We ran HSE on HfO2 (space group Pa-3) (on the lattice of PtO2) and found that its theoretical E_g is 5.77 eV. Experimentally, unstrained HfO2 (phase not stated) has a band gap of 5.68 eV.

We ran PBEsol+D3 on Sb2GaP2As (space group I4mm, no. 107) (remark: doubtful: it includes the strain energy of another functional's geometry) and found that its ΔH_f is 0.04 eV per atom.

We ran CHGNet 0.3.0 (machine-learned potential) on the Ti-Co-Ni-Al compound Ti2Co3Ni2Al3 (space group P4mm, no. 99) and found that its cell volume per atom is 12.4 A^3/atom.

When Sc5Hf3O8 (scandium hafnium oxide) (space group R-3m, no. 166) is calculated with GGA-PBEsol, the lowest zone-center optical phonon frequency (negative if imaginary) is -102.3 cm-1.

When the Au-In-Ga compound Au7In2Ga2 (space group C2/m, no. 12) (at 10 GPa) is calculated with r²SCAN (remark: doubtful: the cell's symmetry or starting geometry may have kept it from a lower structure), the density of states within about 0.4 eV of the Fermi energy is 0.239 states/eV per atom.

We ran PBEsol+D3(BJ) on K2Al2S3Te (space group C2, no. 5) (remark: doubtful) and found that its directionally averaged hole effective mass (harmonic mean) is 1.632 mₑ.

We ran vdW-DF on AgInTeSe (space group Pc) (P1 order with 50% unlike pairs) (remark: doubtful: it includes the strain energy of another functional's geometry) and found that its energy relative to the I212121 ordering is 4.463 meV per atom.

When the Fe-Al-Ga compound Fe3Al2Ga (space group P-3m1, no. 164) is calculated with r²SCAN (remark: doubtful), the ΔH_f is -0.06 eV per atom.

When Ag2AuGa4 (space group C2/m) is calculated with PET-OMat-S (machine-learned potential), the G_VRH is 13.31 GPa, the Hill-averaged Young's modulus is 37.04 GPa, the VRH Poisson's ratio is 0.391, the polycrystalline P-wave velocity is 2.938 km s⁻¹, the isotropic aggregate V_S is 1.242 km s⁻¹ and the Debye temperature from elastic constants is 156.6 K.

When Bi3SbS2Te4 (space group R3m, no. 160) (-1.2% biaxial strain in the (0001) plane) is calculated with r2SCAN+D3(BJ), the theoretical E_g is 0.93 eV.

When CuAu-ordered copper gallium sulfide is calculated with GGA-PBEsol (remark: without LO-TO splitting), the top zone-centre optical mode is 350 cm-1. Experiment gives CuGaS2 (chalcopyrite, I-42d) a highest zone-centre phonon of 372 cm⁻¹ (Raman spectroscopy).

When SrBi2O6 (strontium bismuth oxide) (space group P-31m, no. 162) (+1% uniaxial strain along [11-20]) is calculated with GGA-PBEsol, the onset energy of strong light absorption (abs. coeff. 10/μm) is 2.429 eV, the 589 nm reflectivity is 20.12 %, the n at 589 nm is 2.590, the absorption index k at 589 nm is 0.284, the n at 193 nm is 2.369 and the absorption index k at 193 nm is 0.676.